wurtzite LiF, -1% biaxial strain in the (11-20) plane | WC | atomic volume 10.4 A^3/atom; vs observed: unstrained LiF (Fm-3m): volume = 8.17 Å³/atom (diffraction)
Co2Zr2AsSb (R3m) | DFT-PBE | atomic volume 17.8 A^3/atom
BiOBr (Pnma), +1.5% biaxial strain in the (001) plane | PET-OMat-S (machine-learned potential) | atomic volume 23.7 A^3/atom; vs observed: unstrained BiOBr (P4/nmm): volume = 20.64 Å³/atom (diffraction)
Sc3InO6 (R3), -1% biaxial strain in the (0001) plane | DFT-PBEsol | atomic volume 11.8 A^3/atom